Simulation summary

MoNiRuW (Pmmm); PET-OMat-S (machine-learned potential); bulk elastic modulus: 265 GPa
GaO2Rb (I-42d); N12; mean atomic volume: 16.2 Å³/atom
Y3IrNi2 (P4/mmm); PBEsol; theoretical VBM–CBM gap: 0.00 eV
AuNSr2 (R-3m); HSE06; average electron effective mass: 0.19 m_0
Pd2Te (P6_3/mmc); PBEsol+DMFT; largest persistent d-electron local moment in the paramagnet: 0.030 μB; largest unscreened (instantaneous) d-shell local moment: 0.709 μB; m*/m_band: 1.044
B8 aluminum arsenide, +2% uniaxial deformation along [0001]; PBEsol (remark: doubtful); E_strained − E_unstrained: 2.123 meV/atom
InPdTiZr (P4mm); WC (remark: doubtful); average vF: 2.788 10⁵ m/s
AlMgY2 (Fm-3m); PBEsol; bulk elastic modulus: 58 GPa
YHfZr2 (P4/mmm); mBEEF; average DOS within approximately ±0.2 eV of the Fermi level: 1.585 states/eV per atom; average vF: 3.365 10⁵ m/s
bulk Janus 3R-MoSSe, pressurized to 4 GPa; rev-vdW-DF2 (remark: without LO-TO splitting); highest optical phonon frequency at Γ: 436 cm-1; vs experimental value: MoSSe (Janus 2H-type monolayer, P3m1): highest zone-centre phonon 444 cm⁻¹ (monolayer, 10 K, Raman)
MoPt2-type Pt2W, under biaxial strain of +3% in the (001) plane, other dimensions fixed; r2SCAN; average DOS within approximately ±0.2 eV of the Fermi level: 0.566 states/eV per atom; average vF: 5.469 10⁵ m/s; E_strained − E_unstrained: 57.99 meV/atom; average in-plane stress (tensile positive): 18.78 GPa
LaOsSc (P4/nmm); r2SCAN; theoretical VBM–CBM gap: 0.00 eV